{"compound": "SnMoO5", "space_group": "Amm2", "system": "at 5 GPa", "method": "DFT (LDA)", "theoretical band gap [eV]": 0.00}
{"compound": "Hg3S2Se", "space_group": "Cm", "method": "hybrid DFT (HSE06)", "theoretical band gap [eV]": 0.16}
{"compound": "Ca2SnZrO6", "space_group": "Fm-3m", "system": "at 5 GPa", "method": "PBE0@PBE", "theoretical band gap [eV]": 6.41}
{"compound": "anti-CdCl2-type caesium oxide", "space_group": "R-3m", "system": "(0001) plane strained biaxially by +1%", "method": "hybrid DFT (HSE06)", "theoretical band gap [eV]": 1.89, "lab value": "Cs2O (R-3m): band gap 2.0 eV (n-type)"}
{"compound": "SnSi7", "space_group": "Cm", "system": "on the lattice of GeSi7", "method": "hybrid DFT (HSE06)", "remark": "doubtful: the step to a band edge, which was taken from another method's bands, may not hold here", "theoretical band gap [eV]": 0.64}
{"compound": "cubic zirconium carbide", "system": "(110) plane strained biaxially by +0.8%", "method": "PW91", "theoretical band gap [eV]": 0.00}
{"compound": "Cd3MgS2Se2", "space_group": "Amm2", "system": "(010) plane strained biaxially by +2.4%", "method": "hybrid DFT (HSE06)", "theoretical band gap [eV]": 2.00}
{"compound": "tin lead germanide Sn4PbGe3", "space_group": "Pm", "method": "DFT-PBEsol", "theoretical band gap [eV]": 0.00}
{"compound": "NaNbCl6", "system": "sheet", "method": "HSE06@PBE", "theoretical band gap [eV]": 3.99}
{"compound": "Si3Sn", "space_group": "P-4m2", "system": "under biaxial strain of +1.6% in the (001) plane, other dimensions fixed", "method": "DFT (r2SCAN)", "theoretical band gap [eV]": 0.54}
{"compound": "B2InN2P", "space_group": "P3m1", "method": "PBE0", "theoretical band gap [eV]": 1.08}
{"compound": "hafnium titanium copper germanide HfTiCu2Ge2", "space_group": "Cmcm", "method": "PBE+SOC", "theoretical band gap [eV]": 0.00}
{"compound": "lutetium indium gallium oxide LuInGa2O6", "space_group": "P-3m1", "method": "HSEsol", "theoretical band gap [eV]": 3.51}
{"compound": "AgBSi", "space_group": "P63/mmc", "system": "under an applied pressure of 5 GPa", "method": "DFT-PBEsol", "theoretical band gap [eV]": 0.00}
{"compound": "NaBiS2", "space_group": "R-3m", "system": "-1% biaxial strain in the (0001) plane", "method": "HSE06@PBE", "theoretical band gap [eV]": 2.14, "lab value": "NaBiS2 (alloy, Fm-3m): band gap 1.4 eV (nanostructure, optical absorption)"}
{"compound": "ZrCoBi", "space_group": "F-43m", "method": "B3LYP", "theoretical band gap [eV]": 1.91}
{"compound": "La2Pt3Pd3", "space_group": "P-4m2", "system": "+2% biaxial strain in the (100) plane, other dimensions held", "method": "PW91", "theoretical band gap [eV]": 0.00}
{"compound": "niobium hafnium sulfide NbHfS4", "space_group": "P-3m1", "method": "r²SCAN+rVV10", "theoretical band gap [eV]": 0.00}
{"compound": "strontium hafnium titanium oxide Sr3HfTi2O9", "space_group": "P4/mmm", "system": "(001) plane strained biaxially by +2%", "method": "DFT-PBE", "theoretical band gap [eV]": 1.73}
{"compound": "CaAl2HfO6", "space_group": "R32", "method": "HSE06@PBE", "theoretical band gap [eV]": 5.79}
{"compound": "In2SSe", "system": "2D sheet", "method": "hybrid DFT (HSE06)", "theoretical band gap [eV]": 2.72}
{"compound": "α-gallium(III) oxide", "system": "+1% axial strain in the [0001] direction", "method": "DFT (r2SCAN)", "theoretical band gap [eV]": 3.41, "lab value": "unstrained Ga2O3 (α, corundum, R-3c): band gap 5.1 eV"}
{"compound": "CGe3Si4", "space_group": "Amm2", "system": "-1% axial strain in the [010] direction", "method": "DFT (LDA)", "theoretical band gap [eV]": 0.00}
{"compound": "Pd-Au-Sn compound Pd3Au3Sn2", "space_group": "Pmm2", "system": "keeping the Pd3Cu3Sn2 lattice", "method": "DFT-PBEsol", "theoretical band gap [eV]": 0.00}